According to MACE-MPA-0 (machine-learned potential), tetragonal Hf3 Si2 (P4/mbm, tetragonal) (remark: without LO-TO splitting) has a highest phonon wavenumber at q = 0 (without LO–TO splitting) of 338 cm-1.
According to PBEsol, LiCu2SbS4 (I-42m) (remark: without LO-TO splitting) has a highest phonon wavenumber at q = 0 (without LO–TO splitting) of 395 cm-1.
At the PBEsol level, orthorhombic Rh3 Sc2 Ti1 (Cmmm, orthorhombic) (remark: without LO-TO splitting) shows a highest phonon wavenumber at q = 0 (without LO–TO splitting) of 262 cm-1.
At the r2SCAN level, orthorhombic ordered AlP₀.₅Sb₀.₅ (Pmc2₁, orthorhombic) (at 4 GPa) (remark: without LO-TO splitting) shows a highest phonon wavenumber at q = 0 (without LO–TO splitting) of 454 cm-1.
At the HSE06 level, tetragonal Cd1 Ge1 Se2 (P4/mmm, tetragonal) (remark: without LO-TO splitting) shows a highest phonon wavenumber at q = 0 (without LO–TO splitting) of 154 cm-1.
According to HSE06, Ru5Ge (P2/m) (+1% uniaxial strain along [010]) (remark: without LO-TO splitting) has a highest phonon wavenumber at q = 0 (without LO–TO splitting) of 273 cm-1.
At the r2SCAN level, tetragonal Co1 Ni2 Sc3 (P4/mmm, tetragonal) (remark: doubtful; without LO-TO splitting) shows a highest phonon wavenumber at q = 0 (without LO–TO splitting) of 279 cm-1.
At the HSE12s level, delta′-dititanium nitride (I4₁/amd, tetragonal) (+2% biaxial strain in the (001) plane) (remark: without LO-TO splitting) shows a highest phonon wavenumber at q = 0 (without LO–TO splitting) of 669 cm-1.
According to PBEsol, trirutile-type magnesium tantalate (+1.5% biaxial strain in the (001) plane) (remark: without LO-TO splitting) has a highest phonon wavenumber at q = 0 (without LO–TO splitting) of 854 cm-1.
At the HSE06 level, tetragonal Sn1 Zr2 (I4/mmm, tetragonal) (remark: without LO-TO splitting) shows a highest phonon wavenumber at q = 0 (without LO–TO splitting) of 214 cm-1.
At the PBEsol level, monoclinic Bi1 Cr1 O4 (C2/c, monoclinic) (remark: doubtful: it relaxed to a cell whose proportions differ from the given one's by over 8%; without LO-TO splitting) shows a highest phonon wavenumber at q = 0 (without LO–TO splitting) of 777 cm-1.
According to r2SCAN, Rb3BAs2 (C2/c) (remark: without LO-TO splitting) has a highest phonon wavenumber at q = 0 (without LO–TO splitting) of 992 cm-1.
According to HSE06, AuIn2 (I4/mcm) (remark: without LO-TO splitting) has a highest phonon wavenumber at q = 0 (without LO–TO splitting) of 145 cm-1.
According to PBEsol, bismite (bismuth trioxide) (-0.8% biaxial strain in the (001) plane) (remark: without LO-TO splitting) has a highest phonon wavenumber at q = 0 (without LO–TO splitting) of 517 cm-1.
At the r2SCAN level, Ag2ZnGeS3Te (Cm) (remark: without LO-TO splitting) shows a highest phonon wavenumber at q = 0 (without LO–TO splitting) of 363 cm-1.
At the rVV10 level, monoclinic Se8 Sn3 Ti1 (P2/m, monoclinic) (+2.4% uniaxial strain along [100]) (remark: without LO-TO splitting) shows a highest phonon wavenumber at q = 0 (without LO–TO splitting) of 238 cm-1.
According to r2SCAN, orthorhombic Co1 Mn1 Ni1 Pt1 (Pmmm, orthorhombic) (+1.5% biaxial strain in the (001) plane) (remark: without LO-TO splitting) has a highest phonon wavenumber at q = 0 (without LO–TO splitting) of 261 cm-1.
At the rVV10+SOC level, L10 AuCu (P4/mmm) (+2% uniaxial strain along [110], other dimensions held) (remark: without LO-TO splitting) shows a highest phonon wavenumber at q = 0 (without LO–TO splitting) of 177 cm-1.
According to HSE06, tetragonal ordered Cd₀.₆Zn₀.₄Te (I4̄m2, tetragonal) (remark: without LO-TO splitting) has a highest phonon wavenumber at q = 0 (without LO–TO splitting) of 185 cm-1.
According to r2SCAN, rhombohedral C1 Pt1 V2 (R3m, rhombohedral) (remark: without LO-TO splitting) has a highest phonon wavenumber at q = 0 (without LO–TO splitting) of 718 cm-1.
According to HSE06, α-tin (-0.5% biaxial strain in the (110) plane) (remark: without LO-TO splitting) has a highest phonon wavenumber at q = 0 (without LO–TO splitting) of 197 cm-1. Experimentally, Sn (diamond cubic (alpha-Sn), Fd-3m) has a highest zone-centre phonon of 198 cm⁻¹ (film, 300 K, Raman spectroscopy).
According to PBEsol, BeHgS2 (Pmn21) (remark: without LO-TO splitting) has a highest phonon wavenumber at q = 0 (without LO–TO splitting) of 562 cm-1.
According to PBEsol, ZnNbF6 (P312) (at 5 GPa) (remark: without LO-TO splitting) has a highest phonon wavenumber at q = 0 (without LO–TO splitting) of 618 cm-1.
According to r2SCAN, SnSi3Ge6 (Cm) (+2.25% shear strain between [010] and [100]) (remark: without LO-TO splitting) has a highest phonon wavenumber at q = 0 (without LO–TO splitting) of 400 cm-1.
At the SG4 level, monoclinic Cd4 Hg2 S3 Se2 Te1 (Cm, monoclinic) (-3.6% biaxial strain in the (001) plane) (remark: without LO-TO splitting) shows a highest phonon wavenumber at q = 0 (without LO–TO splitting) of 301 cm-1.
According to PET-OMAD-S (machine-learned potential), orthorhombic Al4 Ga2 La1 (Cmmm, orthorhombic) (remark: without LO-TO splitting) has a highest phonon wavenumber at q = 0 (without LO–TO splitting) of 282 cm-1.
At the r2SCAN level, monoclinic Ba1 Cd2 Cs2 Se4 (C2/m, monoclinic) (+3.6% uniaxial strain along [100]) (remark: without LO-TO splitting) shows a highest phonon wavenumber at q = 0 (without LO–TO splitting) of 191 cm-1.
At the PBEsol level, monoclinic Cd1 Mg3 S2 Te2 (Pm, monoclinic) (+1.5% biaxial strain in the (001) plane) (remark: without LO-TO splitting) shows a highest phonon wavenumber at q = 0 (without LO–TO splitting) of 342 cm-1.
At the r2SCAN level, rhombohedral Al4 As4 Cd1 Te1 (R3m, rhombohedral) (remark: without LO-TO splitting) shows a highest phonon wavenumber at q = 0 (without LO–TO splitting) of 372 cm-1.
According to r²SCAN+D3(BJ)-ATM, K5AgO2Po (P4/mmm) (remark: without LO-TO splitting) has a highest phonon wavenumber at q = 0 (without LO–TO splitting) of 535 cm-1.
At the PBEsol level, monoclinic Pb1 S4 Sr2 (P2₁/m, monoclinic) (on the lattice of Sr2GeS4) (remark: without LO-TO splitting) shows a highest phonon wavenumber at q = 0 (without LO–TO splitting) of 360 cm-1.
According to PBEsol, FePt2Sb (I4/mmm) (on the lattice of FeRh2Sb) (remark: without LO-TO splitting) has a highest phonon wavenumber at q = 0 (without LO–TO splitting) of 230 cm-1.